Computed values

SeSn (I4/mmm, tetragonal), (110) facet, thickness t = 6.0 Å
functional: PBEsol
electron affinity: 4.0 eV
measured: SeSn (orthorhombic (GeS-type, Pnma)): electron affinity 4.03 eV ((100) face, photoemission plus optical absorption)